Computed values

Q: What does optPBE-vdW give for ScNi2P2 in I4/mmm?
A: The density of states within about 0.2 eV of the Fermi level is 0.323 states/eV per atom.

Q: What does DFT (r2SCAN) give for Cr2RhAu5 in I4/mmm?
A: The net moment is 1.04 μB/atom.

Q: What does rev-vdW-DF2 give for CoWMo6 in C2/m (remark: not the ground state; doubtful: it includes the strain energy of another functional's geometry)?
A: The energy of formation is 0.10 eV/atom.

Task: estimate the hybrid DFT (HSE06) result for Zn2NiCu in P4/mmm.
Answer: density of states within about 0.2 eV of the Fermi level 0.293 states/eV per atom and mean Fermi velocity 8.062 10⁵ m/s

Task: estimate the DFT (r2SCAN) result for LaMn2Al2C in P4/mmm (remark: doubtful: the run may have ended in a false, metastable or unconverged electronic or spin state).
Answer: volume 15.4 Å³/atom

Task: estimate the PET-OMAD-S (machine-learned potential) result for Tl2SBr6 in Fm-3m.
Answer: bulk modulus 21 GPa

Q: What does DFT (PBEsol) give for AlNbO4 in F-43m (at 4 GPa)?
A: The volume is 22.8 Å³/atom.

Q: What does DFT (PBEsol) give for PtTeSe4 in C2/m?
A: The calculated band gap is 0.00 eV.

Q: What does hybrid DFT (HSE06) give for L12 FePd3 in Pm-3m?
A: The lowest optical phonon at the zone centre (negative if imaginary) is 132.0 cm⁻¹.

Q: What does DFT (r2SCAN) give for CaNiAgSi2 in I-4m2?
A: The density of states within about 0.2 eV of the Fermi level is 0.503 states/eV per atom.

Task: estimate the DFT (PBEsol) result for Mg3Zn4S5Se2 in R3m.
Answer: lowest optical phonon at the zone centre (negative if imaginary) 27.47 cm⁻¹, mean electronic relative permittivity 5.456 and long-wavelength refractive index (mean over directions) 2.336

Q: What does SCAN give for Al7P2As2Sb3 in R3m?
A: The calculated band gap is 0.71 eV.

Task: estimate the DFT (PBEsol) result for ScNiF6 in R-3 (at 3 GPa).
Answer: density of states within about 0.2 eV of the Fermi level 0.569 states/eV per atom, spin polarisation near the Fermi level 100 % and largest spin moment on one atom 0.796 μB

Q: What does rev-vdW-DF2 give for Hf2Ti2O in P4/mmm (remark: without LO-TO splitting)?
A: The top optical phonon is 487 cm-1.

Q: What does SG4 give for Cd3In3P3SeS2 in Cm?
A: The hole mass (harmonic mean over directions) is 0.154 m_e, the highest zone-centre vibration of the computed cell is 344.6 cm⁻¹ and the energy of mixing from CdInPS and CdInPSe in the R3m structure is -0.128 meV/atom.

Experiment gives Y2O3 (Ia-3) a highest zone-centre phonon of 592 cm⁻¹ (powder, Raman).
Task: estimate the DFT (PBEsol) result for C-type Y2O3 (remark: without LO-TO splitting).
Answer: top optical phonon 584 cm-1

Task: estimate the DFT-LDA result for Au2TiAl in Fm-3m.
Answer: volume 15.9 Å³/atom

Q: What does hybrid DFT (HSE06) give for CaSc2In3 in P2/m?
A: The volume is 24.4 Å³/atom.

Q: What does SCAN+rVV10 give for Zr3VO in Pm-3m?
A: The volume is 17.2 Å³/atom.

Task: estimate the WC result for YPd in Cmcm (uniaxial strain ε = -1.2% along [010]).
Answer: calculated band gap 0.00 eV

Q: What does DFT (r2SCAN) give for Cd2SnSeS3 in Cm?
A: The energy of formation is -0.65 eV/atom.

Task: estimate the hybrid DFT (HSE06) result for Ag2AlBSe4 in I-4 (remark: doubtful: it includes the strain energy of another functional's geometry).
Answer: energy of formation -0.46 eV/atom

Task: estimate the PBE0-1/3 result for ordered Mg0.75Cd0.25Se in P-4m2 (remark: without LO-TO splitting).
Answer: top optical phonon 329 cm-1

Task: estimate the hybrid DFT (HSE06) result for osbornite (TiN) ((001) in-plane biaxial strain of +1%).
Answer: density of states within about 0.2 eV of the Fermi level 0.336 states/eV per atom and mean Fermi velocity 8.928 10⁵ m/s

Q: What does hybrid DFT (HSE06) give for SrHg2O3 in Immm?
A: The calculated band gap is 0.00 eV.

Experimentally, unstrained MnSe2 (Pa-3) has a volume of 22.02 Å³/atom (diffraction).
Task: estimate the rVV10 result for 1T-MnSe2 in P-3m1 ((0001) in-plane biaxial strain of +2.25%).
Answer: volume 21.5 Å³/atom

Task: estimate the r2SCAN+rVV10 result for K2NaLiZn2O4 in Cm.
Answer: mean electron mass 0.36 m_e

Q: What does DFT (r2SCAN) give for Sr2CdBiSb in Cmc2_1?
A: The calculated smallest direct gap is 0.637 eV.

Task: estimate the DFT-LDA result for CaPb2SnTe4 in P4/mmm ((001) in-plane biaxial strain of -2.4%).
Answer: calculated smallest direct gap 0.410 eV

Task: estimate the hybrid DFT (HSE06) result for Zn2CoSn in P63/mmc.
Answer: volume 15.6 Å³/atom

Task: estimate the DFT (r2SCAN) result for La6P4TeSe in C2/m.
Answer: calculated band gap 0.00 eV

Q: What does MS-PBEl give for YCuTe2 in Cm?
A: The volume is 28.1 Å³/atom.